{"compound": "AlAs4Ga2In", "space_group": "Cm", "method": "GGA-PBE", "ρ_calc [g cm⁻³]": 4.818, "mean NN distance [angstrom]": 2.499, "lattice parameter a [angstrom]": 13.72, "b-axis length [angstrom]": 4.137, "c-axis lattice parameter [angstrom]": 7.163, "lattice parameter β (conventional cell) [degrees]": 100.0}
{"compound": "Ge2SiSn", "space_group": "R3m", "method": "RPBE", "DOS near EF (about ±0.4 eV) [states/eV per atom]": 0.049}
{"compound": "GeHf2", "space_group": "I4/mcm", "system": "neutral interstitial O, 24-site supercell", "method": "r²SCAN", "DOS near EF (about ±0.4 eV) [states/eV per atom]": 0.371}
{"compound": "sodium iron arsenide (NaFeAs)", "space_group": "P4/nmm", "system": "(1 0 0) face, 7.7 Å thick layer", "method": "r²SCAN", "remark": "doubtful", "work function φ [eV]": 3.12, "expt.": "NaFeAs (P4/nmm): work function = 2.45 eV (on the (001) face, by laser photoemission, on a cleaved crystal)"}
{"compound": "rocksalt yttrium monoarsenide", "space_group": "Fm-3m", "system": "(0 0 1) face, 5.7 Å thick layer", "method": "r²SCAN", "mean NN distance [angstrom]": 2.865, "film thickness (nucleus to nucleus) [angstrom]": 3.063, "closest atom–atom distance [angstrom]": 2.865}
{"compound": "W2MoS4Se2", "system": "P substituting for Se (next to 2 Mo and 1 W) in a sheet, 1 in 6", "method": "GGA-PBE", "remark": "doubtful", "work function φ [eV]": 5.81}
{"compound": "CRe2", "space_group": "P6_3/mmc", "system": "neutral Re vacancy, C-rich environment, 24 atoms per supercell", "method": "PET-OMAD-S (machine-learned potential)", "defect formation enthalpy ΔHf [eV]": 4.46}
{"compound": "Zr2N2ClBr", "space_group": "R3m", "system": "sheet, 1 layer", "method": "r²SCAN", "remark": "doubtful", "ionization potential [eV]": 6.89}
{"compound": "Mo2S3Se3W", "space_group": "Cm", "method": "PBE+D3(BJ)", "mean interlayer spacing ⟨d⟩ [angstrom]": 6.221}
{"compound": "AlCdInO4", "space_group": "R3m", "method": "GGA-PBE", "formation enthalpy [eV per atom]": -1.87}
{"compound": "AuLi2Mg3", "space_group": "P-3m1", "method": "GGA-PBEsol", "lattice parameter a [angstrom]": 4.646, "c-axis lattice parameter [angstrom]": 5.734, "ρ_calc [g cm⁻³]": 4.397, "mean NN distance [angstrom]": 2.776, "closest atom–atom distance [angstrom]": 2.737}
{"compound": "C3Si2Ta", "space_group": "P3m1", "system": "(11-20) face, 4.7 Å thick layer", "method": "PET-OMat-S (machine-learned potential)", "specific surface energy [J/m²]": 2.16}
{"compound": "Sc2Ni2Sn", "space_group": "P4/mbm", "system": "(100) surface, 7.0 Å film", "method": "DFT-LDA", "computed energy gap [eV]": 0.00}
{"compound": "Al3Ga2PSb4", "space_group": "R3m", "system": "(11-20) face, 6.4 Å thick layer", "method": "GGA-PBEsol", "remark": "doubtful: the gap is so narrow that the bands may be crossed or inverted", "computed minimum direct energy gap [eV]": 0.111}
{"compound": "AlInN5Sc3", "space_group": "Cmcm", "method": "r²SCAN", "Sc3In2N5–Sc3Al2N5 mixing energy (I4/mmm endmembers as reference) [meV atom⁻¹]": 11.33}
{"compound": "As2Ga2InP", "space_group": "P3m1", "system": "(11-20) face, 10.3 Å thick layer", "method": "GGA-PBE", "mean NN distance [angstrom]": 2.468, "film thickness (nucleus to nucleus) [angstrom]": 9.232, "closest atom–atom distance [angstrom]": 2.371}